| crystal | symmetry | system | theory | remark | V/N [Å3/atom] | experiment |
|---|---|---|---|---|---|---|
| Co2Ge | P6_3/mmc | pressure: 16 GPa | PBEsol | - | 10.4 | - |
| Pb2BiVO6 | P4/mmm | pressure: 2 GPa | PET-OMat-S (machine-learned potential) | not the ground state | 14.5 | Pb2BiVO6 (Pc) at ambient pressure: volume = 16.36 Å³/atom (diffraction) |
| SnSi2O6 | C2 | -1.5% equibiaxial strain in (001) | PBEsol | - | 13.8 | - |
| RbCaHfNbO6 | F-43m | - | PBEsol | - | 13.3 | - |